DFT results

With PBE, we obtain for α-manganese(II) sulfate (under uniaxial strain of +0.8% in the [010] direction) a lattice parameter a of 5.315 Å, a cell parameter along the b axis of 8.243 Å, a c-axis length of 6.910 Å, a ρ of 3.313 g/cm^3, a mean nearest-neighbor separation of 1.591 Å and a smallest first-neighbour distance of sulfur of 1.473 Å. As measured, MnSO4 (Cmcm) has a = 5.267, b = 8.046, c = 6.848 Å (diffraction, on the paper's own axes). As measured, unstrained MnSO4 (α, Cmcm) has a density of 3.47 g/cm³ (X-ray density, from lattice constants).
With optB88-vdW, we obtain for WTiO$_{4}$ (Cmmm) (at 6 gigapascals) a DOS within ~0.2 eV of E$_{F}$ of 0.619 states/eV per atom.
Calculations on NaBaCeAsO6 (F-43m) with PBEsol yield a lowest zone-center optical phonon frequency (negative if imaginary) of 37.09 cm-1, a mean clamped-ion dielectric constant of 5.079, an orientationally averaged refractive index in the long-wavelength limit of 2.254 and a birefringence Δn (n$_{e}$ − n$_{o}$) of 0.000.
With PBEsol, we obtain for Li$_{2}$VNbO$_{6}$ (R3) (remark: doubtful) an electron band mass of 2.17 m_0.
Calculations on Tl$_{2}$InVF$_{6}$ (Fm$\bar{3}$m) with PBEsol yield a formation enthalpy of -2.1 eV per atom.
Calculations on GaPO4 (I-4) with PBE yield a calculated energy band gap of 4.7 eV. When GaPO4 (P3121) is measured, the band gap is 7.1 eV.
Calculations on Pb$_{2}$ZrTiO$_{6}$ (PZT 50/50) (P4/mmm) (at 1.5 gigapascals) with PBEsol (remark: doubtful: the differences between the cells may be largely numerical noise or rounding) yield a direction-averaged hole mass m$_{h}$ (harmonic mean) of 0.427 m_0.
With PBE, we obtain for BaSiSO$_{6}$ (F$\bar{4}$3m) a volume per atom of 11 A^3/atom.